formula	symmetry	case	method	remark	result	observed
NaInTe2	R-3m, #166	-	PBEsol	without LO-TO splitting	top optical phonon 162 cm⁻¹	-
Rb2CaThO4	P2/m	-	HSE06	-	calculated smallest direct gap 4.686 eV	-
NiSnF6	R-3	-	MS-PBEl	-	volume 14.2 Å³ per atom	volume = 13.18 Å³/atom (diffraction)
RbRhS2	R3m	-	PET-MAD-S 1.6+D3(BJ) (machine-learned potential)	without LO-TO splitting	top optical phonon 319 cm⁻¹	-
TiNbGaC	P63mc, #186	-	r2SCAN	-	volume 14.0 Å³ per atom	-
MnAg2AuS4	I-42m, #121	+0.5% biaxial strain parallel to (001)	HSE06	-	calculated band gap 0.00 eV	-
LiRu	P-6m2	-	AM05	-	energy of formation 0.29 eV per atom	-
NiAl4Ge	P4/mmm, #123	-	r2SCAN	-	lowest optical phonon at the zone centre (negative if imaginary) 131.2 cm⁻¹	-
SbAuNiSn	P3m1, #156	-	r2SCAN	-	volume 19.9 Å³ per atom	-
Ba2NiCu	R3m, #160	-	optPBE-vdW	without LO-TO splitting	top optical phonon 152 cm⁻¹	-
ordered ZnGe0.5Si0.5Sb2	I-42m, #121	-	r2SCAN	-	density of states within about 0.2 eV of the Fermi level 0.065 states/eV per atom	-
Ca2Au2PSb	P3m1	at 3 GPa	PBEsol	-	lowest optical phonon at the zone centre (negative if imaginary) 58.69 cm⁻¹	-
RbKS	P4/nmm, #129	-	PBEsol	-	mean electron mass 0.31 electron masses	-
ZrTi2B6	R-3m, #166	-	PET-OMat-S (machine-learned potential)	-	energy of formation -0.98 eV per atom	-
Ca2BiSbO6	R-3, #148	-	r2SCAN	-	volume 14.1 Å³ per atom	-
TiNbSi4	F222, #22	-	HSE06	-	density of states within about 0.2 eV of the Fermi level 0.203 states/eV per atom	-